Simulation summary

According to LDA, a (1 1 0)-oriented Zr2ZnIn surface [Pmmm, orthorhombic] (9.9 Å slab) has a density of states within about 0.2 eV of the Fermi level of 1.013 states/eV per atom. At the r2SCAN level, Gd2Si2O7 [C2/m] shows a largest spin moment on one atom of 6.921 μB. At the r2SCAN+D4 level, Si substituting for S (4-fold site) in Bi2OS2 [Cmme] (1 in 12) (remark: doubtful: the moment doesn't fit the electron count, so bands are partly filled on this k-mesh) shows a net spin moment of the cell of 1.375 μB and a largest spin moment on one atom of 0.514 μB. According to HSE06, a (1 0 0)-oriented K2MnI5 surface [I4mm, tetragonal] (8.3 Å slab) has a surface energy of 0.05 J/m². At the HSE06 level, a neutral Te vacancy (site 1 of 3) in TaW3S5Te3 [Pm] (24-atom cell, from the pure elements) (remark: doubtful: it includes the strain energy of another functional's geometry) shows a formation energy of 2.42 eV. According to r2SCAN, TiPdSi [P-62m, hexagonal] has a volume of 14.8 Å³ per atom. At the HSE06 level, Fe_Cu in chalcopyrite CuGaTe2 (1/8 substitution) shows a theoretical widest gap near the Fermi level of 1.116 eV, a theoretical gap between filled and empty levels of 1.116 eV, a net spin moment of the cell of 3 μB and a largest spin moment on one atom of 2.902 μB. Experiment gives undoped CuGaTe2 (I-42d) a band gap of 1.2 eV. According to HSE12s, Hf_i (q = 0) in Hf3GaC [Cmcm, orthorhombic] (calculated in a cell of 30 atoms) has a density of states within about 0.4 eV of the Fermi level of 0.410 states/eV per atom. At the r2SCAN+SOC level, a (0 0 1)-oriented AgInSn3 surface [C2/m, monoclinic] (11.6 Å slab) shows a density of states within about 0.2 eV of the Fermi level of 0.377 states/eV per atom. At the HSE12s level, Ga_Sc (q = 0) in MgScGa [P63/mmc, hexagonal] (calculated in a cell of 36 atoms) shows a density of states within about 0.4 eV of the Fermi level of 0.308 states/eV per atom. According to HSE06, a (0 0 1)-oriented ScPtAg surface [P4/nmm, tetragonal] (8.7 Å slab) (remark: doubtful: it includes the strain energy of another functional's geometry) has a surface energy of 1.43 J/m². According to r2SCAN, Y2Pt2In [P4/mbm, tetragonal] (remark: doubtful) has a density of states within about 0.2 eV of the Fermi level of 0.497 states/eV per atom. At the PBEsol+DMFT level, Li_Si in Mn3Si [Fm-3m, cubic] (1/8 substitution) shows a largest lasting moment of a d shell in the paramagnet of 2.781 μB and a largest instantaneous moment of a d shell of 3.120 μB. At the PBEsol+DMFT level, Ag_Fe (q = 0) in AgCuFe2O4 [P-6m2, hexagonal] (calculated in a cell of 32 atoms) shows a largest lasting moment of a d shell in the paramagnet of 4.729 μB and a largest instantaneous moment of a d shell of 4.755 μB. According to r2SCAN, Ag2SnSb [P21/m, monoclinic] has a lattice constant a of 6.266 Å, a lattice constant b of 3.408 Å and a lattice constant c of 8.631 Å. According to HSE06, ScOF [Pnma, orthorhombic] has a theoretical widest gap near the Fermi level of 6.941 eV and a theoretical gap between filled and empty levels of 6.941 eV.